First-principles data

Experimentally, unstrained LiPd (Pm-3m) has a volume of 13.31 Å³/atom (diffraction).
Q: What does PBEsol give for CsCl-type LiPd [Pm-3m] ((001) plane strained biaxially by +1%)?
A: The volume is 13.0 Å³/atom.

Q: What does vdW-DF-C09 give for SnTiS₄ [I-4m2] (1.5 GPa) (remark: doubtful: it relaxed to a cell whose proportions differ from the given one's by over 8%)?
A: The volume is 22.6 Å³/atom.

Q: What does SevenNet-0 (machine-learned potential) give for Ni₃PtSiGe₃ [Pm] ([001] axis strained uniaxially by -0.8%)?
A: The volume is 14.1 Å³/atom.

As measured, Sc3BIn (Pm-3m) has a volume of 18.96 Å³/atom (diffraction).
Task: estimate the PBE result for antiperovskite Sc3BIn [Pm-3m].
Answer: volume 20.6 Å³/atom

Q: What does MACE-MPA-0 (machine-learned potential) give for ordered W₀.₅Mo₀.₅N [P-3m1]?
A: The volume is 10.0 Å³/atom.

Q: What does r2SCAN give for VTiSi₄ [F222]?
A: The volume is 13.2 Å³/atom.

Q: What does LDA give for ordered Ta₀.₅Nb₀.₅C [R-3m]?
A: The volume is 10.8 Å³/atom.

Experiment gives Fe3O4 (Fd-3m) a volume of 10.49 Å³/atom (diffraction).
Q: What does PET-OMat-S (machine-learned potential) give for magnetite (Fe₃O₄) (remark: not the ground state)?
A: The volume is 11.4 Å³/atom.

Q: What does rVV10 give for Sn₂Nb₂S₆TeSe [P3m1]?
A: The volume is 23.4 Å³/atom.

Experiment gives unstrained NaSn2As2 (R-3m) a volume of 25.55 Å³/atom (diffraction).
Task: estimate the PBEsol result for NaSn2As2 [R-3m] (-0.5% biaxial strain in the (0001) plane).
Answer: volume 25.3 Å³/atom

Task: estimate the rev-vdW-DF2 result for GeBi₄Te₇ [P-3m1] ((0001) plane strained biaxially by +1.5%).
Answer: volume 34.0 Å³/atom

Q: What does PET-MAD-S 1.6 (machine-learned potential) give for MgS2 [R-3m] (started as R-3m)?
A: The volume is 20.5 Å³/atom.

Q: What does MACE-MPA-0 (machine-learned potential) give for ordered Sn₀.₁Si₀.₄Ge₀.₅ [R3m] ((0001) plane strained biaxially by -3%)?
A: The volume is 22.2 Å³/atom.

Task: estimate the EAM (force field) result for Cu₂Ni₂Co [R-3m].
Answer: volume 11.3 Å³/atom

Q: What does LDA give for Ca2TaSnO6 [P4/mmm] (at 2.5 GPa)?
A: The volume is 12.5 Å³/atom.

Task: estimate the SevenNet-l3i5 (machine-learned potential) result for GeSiO4 [C2221].
Answer: volume 15.4 Å³/atom

Task: estimate the r2SCAN+D4 result for AuSbPBr [P3m1] (0.5 GPa).
Answer: volume 25.5 Å³/atom

Task: estimate the r2SCAN result for NiIrMn₆N₂ [P4/mmm].
Answer: volume 10.1 Å³/atom

In experiments on Ga2RuLi (Fm-3m), the volume is 14.03 Å³/atom (diffraction).
Task: estimate the PBEsol+SOC result for Ga₂RuLi [Fm-3m].
Answer: volume 13.4 Å³/atom

Q: What does MACE-MPA-0 (machine-learned potential) give for Pb3Zr2HfO9 [Pm]?
A: The volume is 15.0 Å³/atom.

Q: What does r2SCAN give for SnZr₂Sr₃O₉ [P4/mmm] (3 GPa)?
A: The volume is 13.8 Å³/atom.

Q: What does PBEsol give for AlGaCo [F-43m]?
A: The volume is 14.7 Å³/atom.

Q: What does SevenNet-l3i5+D3(BJ) (machine-learned potential) give for W2Mo2S7Se [P3m1] (-1% biaxial strain in the (0001) plane)?
A: The volume is 17.5 Å³/atom.

Task: estimate the PBE result for SnMgSTe [P4/mmm] (1.5 GPa).
Answer: volume 25.3 Å³/atom

Task: estimate the PET-MAD-S 1.6 (machine-learned potential) result for VHfSiGe [Pmm2] ((001) plane strained biaxially by +2.4%) (remark: doubtful: it relaxed to a cell whose proportions differ from the given one's by over 8%).
Answer: volume 16.4 Å³/atom

Q: What does PET-MAD-S 1.6 (machine-learned potential) give for TiPbO₂Te [P4/mmm]?
A: The volume is 18.5 Å³/atom.

In experiments on RuSrO3 (Pnma) at ambient pressure, the volume is 12.08 Å³/atom (diffraction).
Task: estimate the MACE-MPA-0 (machine-learned potential) result for cubic RuSrO₃ [Pm-3m] (5 GPa).
Answer: volume 12.3 Å³/atom

In the lab, unstrained LaGaO3 (Pnma) shows a volume of 11.74 Å³/atom (diffraction).
Task: estimate the PET-MAD-S 1.6 (machine-learned potential) result for LaGaO3 [Imma] (-2.4% biaxial strain in the (010) plane).
Answer: volume 11.5 Å³/atom

In experiments on unstrained Ni2Lu (Fd-3m), the volume is 14.81 Å³/atom (diffraction).
Q: What does PBE give for Ni₂Lu Laves phase ([001] axis strained uniaxially by -1.6%)?
A: The volume is 14.7 Å³/atom.

Task: estimate the PET-OMat-S+D3(BJ) (machine-learned potential) result for PHF₂ [P2₁2₁2₁] ((001) plane strained biaxially by -0.75%).
Answer: volume 12.7 Å³/atom

Q: What does r2SCAN give for TaTi [Cmmm] ((010) plane strained biaxially by -0.5%)?
A: The volume is 17.5 Å³/atom.

Task: estimate the PET-OMAD-S (machine-learned potential) result for AlGaSc₃N₅ [Cm].
Answer: volume 10.3 Å³/atom